crystal; symmetry; case; functional; remark; result; experimental value
Sc2Sb2S3Te3; Cm, monoclinic; -; GGA-PBEsol; -; "density 5.040 g/cm³; mean distance to the nearest neighbour 2.684 Å; lattice constant a 19.62 Å; lattice constant b 3.987 Å; lattice constant c 6.894 Å; β of the conventional cell 96.81 °"; -
ZnTe; F-43m; -; PW91; -; volume 29.2 Å³/atom; volume 28.22 Å³/atom (diffraction)
In4TeSeS2; P3m1, trigonal; -; PET-MAD-S 1.6+D3(BJ) (machine-learned potential); -; "shear modulus (Hill average) 15.17 GPa; Young's modulus (Hill average) 38.75 GPa; elastic constant C11 66.75 GPa; elastic constant C12 24.10 GPa; elastic constant C13 14.35 GPa; elastic constant C33 36.69 GPa"; -
sulfur; P3121, trigonal; -; PW91; doubtful: it relaxed to a cell whose proportions differ from the given one's by over 8%; volume 28.0 Å³/atom; S (Fddd): volume 25.78 Å³/atom (diffraction)
Al2SeS; P-6m2, hexagonal; -; LDA; -; calculated smallest direct gap 2.206 eV; -
zinc-blende GaN; F-43m; +2.25% uniaxial strain along [001]; LDA; -; "mean electronic relative permittivity 6.213; long-wavelength refractive index (mean over directions) 2.493"; "unstrained GaN (zinc blende, F-43m): electronic permittivity 5.35 (single crystal, 300 K); unstrained GaN (zincblende, F-43m): refractive index 2.3 (at 1550 nm)"
MgCd2ZnO4; P3m1, trigonal; +2.4% biaxial strain in the (10-10) plane; GGA-PBE; -; volume 15.0 Å³/atom; -
IrCu2Ni; P3m1, trigonal; -; GGA-PBE; -; "density 12.38 g/cm³; mean distance to the nearest neighbour 2.552 Å; lattice constant a 2.635 Å; lattice constant c 16.86 Å; mean distance from the Cu site to its 12 nearest neighbours 2.621 Å"; -